## CuAlSe2 (space group P42/m)
PET-MAD-S 1.6 (machine-learned potential) results
V/N: 26.0 Å³ per atom
experiment: CuAlSe2 (I-42d): volume 21.54 Å³/atom (diffraction)

## ordered Hf0.5Ti0.5Pd2 (space group Cmmm, No. 65)
DFT (r2SCAN) results
V/N: 16.1 Å³ per atom

## PdTl2Br4Cl2 (space group I4/mmm, No. 139)
hybrid DFT (HSE06) results
V/N: 30.3 Å³ per atom

## TiSbTe (space group Immm, No. 71)
DFT (PBEsol) results
V/N: 22.4 Å³ per atom

## AgNCO (space group P21/m, No. 11)
r2SCAN+D3(BJ) results
V/N: 14.1 Å³ per atom
experiment: volume 14.89 Å³/atom (diffraction)

## B4CO4 (space group I-4, No. 82)
hybrid DFT (HSE06) results
V/N: 6.6 Å³ per atom

## FeCo4NiPd2 (space group Cm)
EAM (force field) results
V/N: 12.3 Å³ per atom

## MgIrLi2 (space group Fmmm, No. 69)
DFT (r2SCAN) results
V/N: 14.5 Å³ per atom

## SnSi4Ge4C (space group P1)
DFT (PBEsol) results
V/N: 19.8 Å³ per atom

## LaHO2 (space group P21/m, No. 11)
DFT (r2SCAN) results
V/N: 13.4 Å³ per atom

## Pd3AuCu4Sn4 (space group I4mm, No. 107)
DFT (r2SCAN) results
V/N: 17.1 Å³ per atom

## LiDySe2 (space group R-3m, No. 166)
DFT (PBEsol) results
V/N: 22.2 Å³ per atom

## K4AuCuAsP (space group Cm, No. 8)
DFT (r2SCAN) results
V/N: 27.6 Å³ per atom

## La3Te2S (space group P-3m1, No. 164)
DFT (r2SCAN) results
V/N: 31.2 Å³ per atom

## MgAg2GeSe4 (space group I-4, No. 82)
DFT (PBEsol) results
V/N: 25.2 Å³ per atom

## YFe4Si2 (space group P42/mnm)
DFT (PBEsol) results
V/N: 12.9 Å³ per atom

## HfTaNb4B8 (space group C2/m, No. 12)
OFR2 results
V/N: 10.5 Å³ per atom

## ordered SrS0.25Se0.75 (space group Cmmm, No. 65)
DFT (r2SCAN) results
V/N: 30.1 Å³ per atom

## TaNb2WO8 (space group Imm2, No. 44)
r2SCAN+D3(BJ) results
V/N: 12.0 Å³ per atom

## GdGa3O6 (space group C2/m, No. 12)
DFT (r2SCAN) results
V/N: 12.6 Å³ per atom

## Sc3RhNi2Si3 (space group Amm2)
PET-OMat-S (machine-learned potential) results
V/N: 15.2 Å³ per atom

## ZrPdGe (space group Pnma, No. 62)
HISS+SOC results
V/N: 16.9 Å³ per atom

## AuRhO2 (space group P63/mmc, No. 194)
DFT (PBEsol) results
V/N: 12.4 Å³ per atom

## full-Heusler Ba2AuSb
PET-OMat-S (machine-learned potential) results
V/N: 36.2 Å³ per atom

## SnPtGe (space group F-43m, No. 216)
PET-MAD-S 1.6 (machine-learned potential) results
V/N: 20.5 Å³ per atom

## Nb6AgHg3 (space group Amm2, No. 38)
DFT (PBEsol) results
V/N: 18.2 Å³ per atom

## Au2SnBi2 (space group P21/m, No. 11)
DFT (PBEsol) results
V/N: 26.0 Å³ per atom

## Pd3AgCu4In4 (space group P3m1, No. 156)
DFT (PBEsol) results
V/N: 15.7 Å³ per atom

## ordered Ba0.2Ca0.8Se (space group C2/m, No. 12)
PET-OMAD-S (machine-learned potential) results
V/N: 27.2 Å³ per atom

## SrIr2Si2 (space group I4/mmm, No. 139)
r2SCAN+SOC results
V/N: 17.8 Å³ per atom

## Y4HfC4N (space group I4/m, No. 87)
GAM results
V/N: 15.3 Å³ per atom

## CaBiO2I (space group I4mm)
r2SCAN+D3(BJ) results
V/N: 21.0 Å³ per atom